Calculated properties

[DFT (r2SCAN)] Y2SiCrO8 (I-4), at 2 GPa: unit cell dimension a = 4.936 Å, lattice constant c = 11.06 Å, calculated density = 4.755 g/cm3, mean NN distance = 1.772 Å, minimum distance from Si to its nearest neighbors = 1.653 Å, maximum distance from Si to its first-shell neighbors = 1.653 Å
[DFT (r2SCAN)] NbWGe2Si2 (C2/m), -1.6% biaxial strain in the (001) plane: unit cell dimension a = 8.626 Å, b = 3.246 Å, lattice constant c = 6.668 Å, calculated density = 9.141 g/cm3, mean NN distance = 2.643 Å, minimum distance from Nb to its nearest neighbors = 2.690 Å
[DFT (r2SCAN)] InGa₆Sb₅As₂ (R3m, no. 160), +1.5% isotropic strain within the (0001) plane: unit cell dimension a = 4.357 Å, lattice constant c = 73.04 Å, calculated density = 5.360 g/cm3, mean NN distance = 2.598 Å, minimum distance from In to its nearest neighbors = 2.663 Å, maximum distance from In to its first-shell neighbors = 2.834 Å
[DFT (r2SCAN)] Lu₄CO₃ (Cmmm, no. 65), -4.5% isotropic strain within the (001) plane: unit cell dimension a = 6.405 Å, b = 9.047 Å, lattice constant c = 3.462 Å, calculated density = 12.58 g/cm3, mean NN distance = 2.259 Å, minimum distance from O to its nearest neighbors = 2.262 Å
[DFT (r2SCAN)] Mg₃Ni₂PdGa₃ (P6̄, no. 174), uniaxial strain ∥ [112̄0]: +2%: unit cell dimension a = 7.186 Å, lattice constant c = 2.989 Å, calculated density = 6.207 g/cm3, mean NN distance = 2.586 Å, minimum distance from Ga to its nearest neighbors = 2.506 Å, maximum distance from Ga to its first-shell neighbors = 2.996 Å
[hybrid DFT (HSE06)] Hg3ZrSe2Br6 (P21/c): unit cell dimension a = 7.215 Å, b = 7.814 Å, lattice constant c = 13.74 Å, calculated density = 5.702 g/cm3, mean NN distance = 2.586 Å, conventional unit cell angle β = 90.27 degrees [experiment: a = 7.02, c = 13.51 Å (diffraction, on the paper's own axes); Hg3ZrSe2Br6 (phase not stated): density = 6.16 g/cm³ (calculated from lattice parameters, X-ray density)]
[DFT (r2SCAN)] Zn₈S₅Se₂Te (P3m1, no. 156), -1.5% isotropic strain within the (0001) plane: unit cell dimension a = 3.863 Å, lattice constant c = 25.90 Å, calculated density = 4.805 g/cm3, mean NN distance = 2.360 Å, minimum distance from S to its nearest neighbors = 2.323 Å, maximum distance from S to its first-shell neighbors = 2.355 Å
[DFT (PBEsol)] AmOCl (P4/nmm, no. 129), uniaxial strain ∥ [110]: +2.25%: unit cell dimension a = 3.989 Å, lattice constant c = 6.589 Å, calculated density = 9.328 g/cm3, mean NN distance = 2.533 Å, minimum distance from O to its nearest neighbors = 2.302 Å, maximum distance from O to its first-shell neighbors = 2.302 Å [experiment: unstrained AmOCl (P4/nmm): a = 4, c = 6.78 Å (diffraction); unstrained AmOCl (P4/nmm): density = 8.95 g/cm³ (X-ray diffraction)]
[hybrid DFT (HSE06)] MgHg2Zn3Te6 (Pmm2), at 2 GPa: unit cell dimension a = 4.413 Å, b = 4.419 Å, lattice constant c = 18.78 Å, calculated density = 6.291 g/cm3, mean NN distance = 2.682 Å, minimum distance from Te to its nearest neighbors = 2.640 Å
[DFT (PBEsol)] V₃Mn₂ReCo₃Pt₃ (P1̄, no. 2), -1.5% isotropic strain within the (100) plane (remark: doubtful): unit cell dimension a = 5.168 Å, b = 5.146 Å, lattice constant c = 6.277 Å, calculated density = 13.72 g/cm3, mean NN distance = 2.544 Å, minimum distance from Co to its nearest neighbors = 2.532 Å
[DFT (r2SCAN)] ZrTiVN₃ (P3m1, no. 156), -3% isotropic strain within the (112̄0) plane: unit cell dimension a = 3.020 Å, lattice constant c = 7.196 Å, calculated density = 6.601 g/cm3, mean NN distance = 2.070 Å, minimum distance from Zr to its nearest neighbors = 2.173 Å, maximum distance from Zr to its first-shell neighbors = 2.243 Å
[DFT (r2SCAN)] hcp Ru (P63/mmc), -1.6% biaxial strain in the (0001) plane: unit cell dimension a = 2.664 Å, lattice constant c = 4.310 Å, calculated density = 12.68 g/cm3, mean NN distance = 2.647 Å, minimum distance from Ru to its nearest neighbors = 2.647 Å, maximum distance from Ru to its first-shell neighbors = 2.664 Å [experiment: unstrained Ru (cph, P63/mmc): density = 12.45 g/cm³ (293 K); unstrained Ru (hcp, P63/mmc): a = 2.699, c = 4.273 Å]
[DFT (PBEsol)] Fe₄GaGe₃ (R3, no. 146): unit cell dimension a = 6.487 Å, lattice constant c = 8.068 Å, calculated density = 8.658 g/cm3, mean NN distance = 2.348 Å
[DFT (r2SCAN)] MgPt₄PdSb (P4/mmm, no. 123), -1.5% isotropic strain within the (001) plane: unit cell dimension a = 3.903 Å, lattice constant c = 7.681 Å, calculated density = 14.65 g/cm3, mean NN distance = 2.704 Å, minimum distance from Sb to its nearest neighbors = 2.682 Å, maximum distance from Sb to its first-shell neighbors = 2.682 Å
[r2SCAN+D3(BJ)] ZnAs2F12 (P-1), at 3 GPa: unit cell dimension a = 4.682 Å, b = 5.122 Å, lattice constant c = 8.073 Å, calculated density = 4.486 g/cm3, mean NN distance = 1.759 Å, minimum distance from F to its nearest neighbors = 1.689 Å
[DFT (PBEsol)] YZnGa (Imm2, no. 44), uniaxial strain ∥ [001]: -3%: unit cell dimension a = 4.387 Å, b = 7.145 Å, lattice constant c = 7.274 Å, calculated density = 6.526 g/cm3, mean NN distance = 2.648 Å, minimum distance from Y to its nearest neighbors = 2.992 Å
[DFT (r2SCAN)] W₅MoN₆ (P3m1, no. 156), +2% isotropic strain within the (0001) plane: unit cell dimension a = 2.964 Å, lattice constant c = 18.90 Å, calculated density = 12.69 g/cm3, mean NN distance = 1.979 Å, minimum distance from N to its nearest neighbors = 1.961 Å, maximum distance from N to its first-shell neighbors = 2.082 Å
[DFT (r2SCAN)] TaAsSe (P4/nmm, no. 129): unit cell dimension a = 3.886 Å, lattice constant c = 7.408 Å, calculated density = 9.939 g/cm3, mean NN distance = 2.711 Å
[DFT (r2SCAN)] RuO2 (P42/mnm), -1% biaxial strain in the (001) plane: unit cell dimension a = 4.439 Å, lattice constant c = 3.135 Å, calculated density = 7.155 g/cm3, mean NN distance = 1.923 Å, minimum distance from O to its nearest neighbors = 1.923 Å, maximum distance from O to its first-shell neighbors = 1.984 Å [experiment: unstrained RuO2 (rutile, P42/mnm): density = 6.97 g/cm³; unstrained RuO2 (tetragonal, P42/mnm): a = 4.51, c = 3.11 Å]
[DFT (r2SCAN)] TaP (Cmcm, no. 63), -2% isotropic strain within the (001) plane: unit cell dimension a = 3.127 Å, b = 8.739 Å, lattice constant c = 4.369 Å, calculated density = 11.79 g/cm3, mean NN distance = 2.448 Å, minimum distance from P to its nearest neighbors = 2.448 Å [experiment: unstrained TaP (I41md): density = 11.1 g/cm³]
[DFT (r2SCAN)] Lu₅Se₄S (I4/mmm, no. 139), -3% isotropic strain within the (001) plane: unit cell dimension a = 3.778 Å, lattice constant c = 29.26 Å, calculated density = 9.727 g/cm3, mean NN distance = 2.677 Å, minimum distance from Lu to its nearest neighbors = 2.558 Å, maximum distance from Lu to its first-shell neighbors = 3.252 Å
[HSE06+D3] C2H6O6 (P21/c), at 6 GPa (remark: doubtful: two programs disagree under rVV10): unit cell dimension a = 5.782 Å [experiment: C2H6O6 (P21/c): a = 6.121, c = 11.89 Å (298 K, powder X-ray diffraction, on the paper's own axes)]
[hybrid DFT (HSE06)] Sr₂ZnAsSb (Cmc2₁, no. 36): unit cell dimension a = 4.439 Å, b = 18.61 Å, lattice constant c = 7.343 Å, calculated density = 4.788 g/cm3, mean NN distance = 2.783 Å
[DFT (r2SCAN)] Cd₃In₂Al (Cmmm, no. 65): unit cell dimension a = 5.238 Å, b = 17.55 Å, lattice constant c = 3.045 Å, calculated density = 7.049 g/cm3, mean NN distance = 2.957 Å, minimum distance from In to its nearest neighbors = 3.045 Å
[DFT (r2SCAN)] In₇AsSb₆ (I4̄m2, no. 119): unit cell dimension a = 4.599 Å, lattice constant c = 45.31 Å, calculated density = 5.577 g/cm3, mean NN distance = 2.804 Å
[DFT (PBEsol)] MnFePt₂Ni₄ (Pmm2, no. 25), +0.8% isotropic strain within the (001) plane: unit cell dimension a = 3.652 Å, b = 3.696 Å, lattice constant c = 7.202 Å, calculated density = 12.57 g/cm3, mean NN distance = 2.522 Å, minimum distance from Ni to its nearest neighbors = 2.485 Å
[hybrid DFT (HSE06)] CdB₂O₄ (I4/m, no. 87), uniaxial strain ∥ [001]: -3.6%: unit cell dimension a = 6.050 Å, lattice constant c = 3.904 Å, calculated density = 4.602 g/cm3, mean NN distance = 1.572 Å, minimum distance from B to its nearest neighbors = 1.463 Å, maximum distance from B to its first-shell neighbors = 1.463 Å
[DFT (PBEsol)] LaV₂O₆ (C2/m, no. 12), +3% isotropic strain within the (010) plane: unit cell dimension a = 11.06 Å, b = 3.771 Å, lattice constant c = 7.093 Å, calculated density = 3.914 g/cm3, mean NN distance = 1.818 Å, minimum distance from V to its nearest neighbors = 1.647 Å
[DFT (PBEsol)] Sb₂CrO₂S₃ (I4/mmm, no. 139), spins antiparallel between neighbouring (001) planes: unit cell dimension a = 3.593 Å, lattice constant c = 19.30 Å, calculated density = 5.648 g/cm3, mean NN distance = 2.284 Å
[r2SCAN+rVV10] ScSb₃Se₆ (R3m, no. 160), R3m configuration, 17% heteroatomic pairs: unit cell dimension a = 3.986 Å, lattice constant c = 57.78 Å, calculated density = 5.540 g/cm3, mean NN distance = 2.776 Å
[DFT (r2SCAN)] LiGe₂P₃ (Imm2, no. 44): unit cell dimension a = 3.777 Å, b = 11.53 Å, lattice constant c = 5.616 Å, calculated density = 3.329 g/cm3, mean NN distance = 2.315 Å
[DFT (PBEsol)] TiCo₄Ge₃ (I4/mmm, no. 139): unit cell dimension a = 4.079 Å, lattice constant c = 11.45 Å, calculated density = 8.741 g/cm3, mean NN distance = 2.461 Å